DFT results

monoclinic Nb<sub>6</sub>CP<sub>2</sub> in C2/m, titanium dopant on a niobium site (Ti<sub>Nb</sub>) (14-fold site), 1 out of 18; rMS-RPBEl; average DOS within approximately ±0.4 eV of the Fermi level 0.440 states/eV per atom
monoclinic SbTe<sub>5</sub> in P2/m; PBEsol; average DOS within approximately ±0.4 eV of the Fermi level 0.475 states/eV per atom
Li2ZrO3 in Cmmm, (010) surface, 4.7 Å film; HSE12s; computed direct band gap 6.082 eV; vs experiment: bulk Li2ZrO3 (C2/c): smallest direct gap = 5.5 eV (powder, UV-vis diffuse reflectance)
monoclinic HgIn<sub>2</sub>PbCl<sub>4</sub>(010) in C2/m, 4.3 Å thick; HSE06; computed direct band gap 3.625 eV
orthorhombic HfNb<sub>2</sub>TiO<sub>8</sub>(100) in Imm2, 10.1 Å thick; SCAN+rVV10 (remark: doubtful: it includes the strain energy of another functional's geometry); γ<sub>surf</sub> 1.07 J/m²
K8Na4P2BiSb in Imm2; MACE-MPA-0 (machine-learned potential); v<sub>t</sub> (polycrystal) 1.917 km/s; θ<sub>D</sub> from elastic constants 193.9 K
monoclinic BiSb<sub>3</sub>Se<sub>4</sub>Te<sub>2</sub> in Cm, free-standing 2D crystal, layer count 1; HSE06+D3; computed direct band gap 1.470 eV
tetragonal NaLiTi<sub>2</sub>Ir<sub>2</sub>Sn<sub>2</sub> in P-4m2; mBJ; median of the optical transition energies 3.027 eV
Tl2SnF2Br3Cl in Cm; rev-vdW-DF2; enthalpy of formation -1.46 eV per atom
orthorhombic Hf<sub>2</sub>ZrIrN in Cmcm, tin dopant on an iridium site (Sn<sub>Ir</sub>), 1 out of 6; r2SCAN; substitutional energy 1.93 eV
Ti2Ta2Zn in Fmmm, (001) surface, 11.0 Å film; r2SCAN+SOC; γ<sub>surf</sub> 2.42 J/m²
IrNi2Sb6 in P-31m, (10-11) surface, 11.3 Å film; r2SCAN+rVV10; work function Φ 4.75 eV
rhombohedral V<sub>4</sub>W(11-20) in R-3m, 8.5 Å thick; HSE06; average DOS within approximately ±0.2 eV of the Fermi level 0.845 states/eV per atom
vacancy-ordered double perovskite Rb<sub>2</sub>ZrCl<sub>6</sub>(111), 11.7 Å thick; SevenNet-l3i5+D3(BJ) (machine-learned potential); γ<sub>surf</sub> 0.15 J/m²
orthorhombic V<sub>3</sub>W in Cmcm; PBEsol; volume per atom 13.7 Å3/atom
cubic ScNi in Pm-3m; TM (remark: doubtful: it includes the strain energy of another functional's geometry); enthalpy of formation -0.42 eV per atom; vs experiment: formation enthalpy = -89.3 kJ/mol, or -0.463 eV per atom (give or take 0.024, by direct synthesis calorimetry)